compound & space group & case & observed & theory & remark & calculated band gap [eV] \\
\hline
BaH6OsSr & F-43m, no. 216 & - & - & GW (G0W0@r2SCAN) & - & 3.61 \\
Cs2Nb2SSe4Te & P1, no. 1 & - & - & HSE06 & doubtful & 0.76 \\
SSn7Te6 & R-3m, no. 166 & - & - & HSE06 & doubtful: the gap is so narrow that the bands may be crossed or inverted & 0.11 \\
LiTaPtZn & F-43m & - & - & HSE06 & - & 1.10 \\
As5BGa4 & R3m, no. 160 & under uniaxial strain of +1% in the [11-20] direction, other dimensions fixed & - & r2SCAN & - & 0.16 \\
Ge2S2SnTe & P3m1, no. 156 & - & - & HSEsol & - & 0.51 \\
P2V & C2/m, no. 12 & uniaxially strained by +1.6% along [001] & - & r2SCAN & - & 0.00 \\
WAlO4 & Cmmm & +2% biaxial strain in the (001) plane & - & r2SCAN & - & 0.00 \\
Hf2N3Na & P-3m1, no. 164 & - & - & HSE06 & - & 2.99 \\
BiLaO4 & I41/a, no. 88 & - & - & HSE06 & - & 2.74 \\
HgZn3Se3Te & P3m1 & - & - & WC & doubtful: the gap is so narrow that the bands may be crossed or inverted & 0.08 \\
MgAgBi & P63mc & - & - & vdW-DF-cx+U & - & 0.00 \\
rhombohedral perovskite CuLaO3 & - & (10-10)-plane biaxial strain: -1% & - & SCAN & - & 0.00 \\
cubic NZr & - & under uniaxial strain of +2.4% in the [001] direction, other dimensions fixed & unstrained NZr (Fm-3m): band gap = 0 eV (a metal, no gap) & HSE06 & - & 0.00 \\
AlPd2Y & P63/mmc, no. 194 & 9 GPa & - & HSE12 & - & 0.00 \\
CFe2 & I4/mcm, no. 140 & fixed Fe2B cell & - & r2SCAN+rVV10 & - & 0.00 \\
Au2CrO2 & P-3m1, no. 164 & (0001)-plane biaxial strain: +1% & - & HISS & - & 0.00 \\
C2FeN2SSe & Cm, no. 8 & - & - & r2SCAN & not the ground state & 0.43 \\
CaMg2S3 & Immm, no. 71 & - & - & N12-SX & - & 4.15 \\
LaZr3 & P-6m2, no. 187 & - & - & r2SCAN+SOC & - & 0.00 \\
Al2Ga2P3Sb & R3m, no. 160 & - & - & PBEsol & doubtful: the gap is so narrow that the bands may be crossed or inverted & 0.03 \\
Br5Ca4P & C2/m, no. 12 & - & - & DD-RSH-CAM & - & 3.91 \\
ZrCuIn & F-43m & on the lattice of ZrAuIn & - & HSE06 & - & 0.00 \\
LiMg2Zr & P4/mmm, no. 123 & - & - & HSE06 & - & 0.00 \\
Te3TlV & C2221, no. 20 & - & - & TM & - & 0.00 \\
KAgO2 & Cmcm & - & - & DD-r2SCANH & - & 3.65 \\
Mg2Cd3ZnO6 & C2 & - & - & PBEsol+D3(BJ)+U & - & 1.13 \\
GeTe & P3m1, no. 156 & - & GeTe (R3m): optical gap = 0.8 eV (crystalline, approximate absorption edge, probably Burstein-shifted above the true gap) & HSE06 & - & 0.00 \\
Y2In2Se3S3 & P1 & - & - & HSE06 & - & 1.99 \\
Re3S4SeTe & Cm & - & - & HSE06+D3(BJ) & - & 0.00 \\
GePbS2Sn4Te4 & Cm, no. 8 & - & - & r2SCAN & - & 0.59 \\
Mo2BSi & P63/mmc & on the lattice of Mo2BGe & - & rev-vdW-DF2 & - & 0.00 \\